{"formula": "CdTiP₂O₈", "sg": "C2/m", "xc": "MACE-MPA-0 (machine-learned potential)", "minimum optical phonon frequency ω_min at the Γ point (imaginary modes negative) [cm^-1]": 20.18}
{"formula": "VNbWRu₃", "sg": "P4mm", "case": "under biaxial strain of +1.6% in the (001) plane, other dimensions fixed", "xc": "r2SCAN meta-GGA", "average nearest-neighbor distance [Å]": 2.633, "minimum distance from Ru to its nearest neighbors [Å]": 2.516, "maximum distance from Ru to its first-shell neighbors [Å]": 2.964}
{"formula": "Ti₃Nb₃Ge₄", "sg": "Amm2", "xc": "SevenNet-l3i5 (machine-learned potential)", "incompressibility [GPa]": 141}
{"formula": "Hf₂VIn", "sg": "P4/mmm", "case": "(001)-plane biaxial strain: +1%", "xc": "N12", "calculated VBM–CBM gap [eV]": 0.00}
{"formula": "wurtzstannite copper cadmium germanium sulfide", "case": "under biaxial strain of +1% in the (010) plane, other dimensions fixed", "xc": "HSE06 hybrid DFT", "calculated VBM–CBM gap [eV]": 1.71, "measured": "unstrained Cu2CdGeS4 (orthorhombic, Pmn21): band gap 2.05 eV"}
{"formula": "calcium orthostannate", "sg": "Pbam", "case": "(010)-plane biaxial strain: +1.5%", "xc": "PET-MAD-S 1.6 (machine-learned potential)", "strain energy per atom [meV atom⁻¹]": 3.897, "average in-plane normal stress (+ tensile, − compressive) [GPa]": 3.150}
{"formula": "Cu4SnSiS6", "sg": "Cm", "xc": "GAM", "remark": "doubtful: the gap is so narrow that the bands may be crossed or inverted", "calculated minimum direct band gap [eV]": 0.168, "measured": "Cu2Sn0.5Si0.5S3 (alloy, Cc): band gap 1.4 eV"}
{"formula": "Ca₆HfS₈", "sg": "Fm3̄m", "xc": "DFT (PBEsol)", "formation enthalpy [eV atom⁻¹]": -2.09}
{"formula": "Mg3TiRh4", "sg": "P4/mmm", "case": "+3.6% uniaxial strain along [001], other dimensions held", "xc": "PET-OMAD-S (machine-learned potential)", "strain energy per atom [meV atom⁻¹]": 10.89, "tension-positive uniaxial stress [GPa]": 6.412}
{"formula": "CsNaO₈BrCl", "sg": "R3m", "xc": "HSE06 hybrid DFT", "density ρ [g/cm3]": 3.268, "average nearest-neighbor distance [Å]": 1.740, "lattice constant a [Å]": 5.766, "c-axis lattice parameter [Å]": 21.14, "average distance from the Na site to its 6 nearest neighbors [Å]": 2.567}
{"formula": "SnPS3", "sg": "R-3", "xc": "TPSSh", "calculated VBM–CBM gap [eV]": 2.06}
{"formula": "VAu", "sg": "P2₁/m", "xc": "DFT-LDA", "cell volume per atom [Å3/atom]": 14.9}
{"formula": "LiVSe₂", "sg": "R3m", "case": "(0001)-plane biaxial strain: +1.5%", "xc": "r2SCAN meta-GGA", "cell volume per atom [Å3/atom]": 17.3}
{"formula": "ZrCu₄Ga", "sg": "F4̄3m", "xc": "DFT (PBEsol)", "formation enthalpy [eV atom⁻¹]": -0.16}
{"formula": "C11b Cr2Al", "sg": "I4/mmm", "case": "-1% uniaxial strain along [100]", "xc": "r2SCAN meta-GGA", "cell volume per atom [Å3/atom]": 12.3}
{"formula": "TiRh", "sg": "Pmma", "xc": "r2SCAN meta-GGA", "incompressibility [GPa]": 203}
{"formula": "Y₂AuPd₃", "sg": "P4mm", "case": "under uniaxial strain of +1.5% in the [100] direction", "xc": "HISS", "calculated VBM–CBM gap [eV]": 0.00}
{"formula": "CoPtNi₆", "sg": "P6̄m2", "xc": "r2SCAN meta-GGA", "formation enthalpy [eV atom⁻¹]": 0.01}
{"formula": "p-chloranil (C₆Cl₄O₂)", "case": "(001)-plane biaxial strain: -0.75%", "xc": "r²SCAN+rVV10", "orientationally averaged effective hole mass (harmonic average) [m_e]": 2.370}
{"formula": "Ga3AlNAs3", "sg": "Pmm2", "xc": "r2SCAN meta-GGA", "cell volume per atom [Å3/atom]": 19.1}
{"formula": "Sn₂Cd₃Se₃Te₂", "sg": "R3m", "xc": "PET-OMat-S (machine-learned potential)", "formation enthalpy [eV atom⁻¹]": -0.37}
{"formula": "cyanogen", "sg": "Pbca", "case": "(001)-plane biaxial strain: +2%", "xc": "DFT-LDA", "calculated minimum direct band gap [eV]": 4.766}
{"formula": "MnNiGe", "sg": "P63/mmc", "xc": "DFT (PBEsol)", "formation enthalpy [eV atom⁻¹]": -0.26}
{"formula": "AsGaO₃", "sg": "P4mm", "xc": "DD-RSH-CAM", "calculated minimum direct band gap [eV]": 3.867}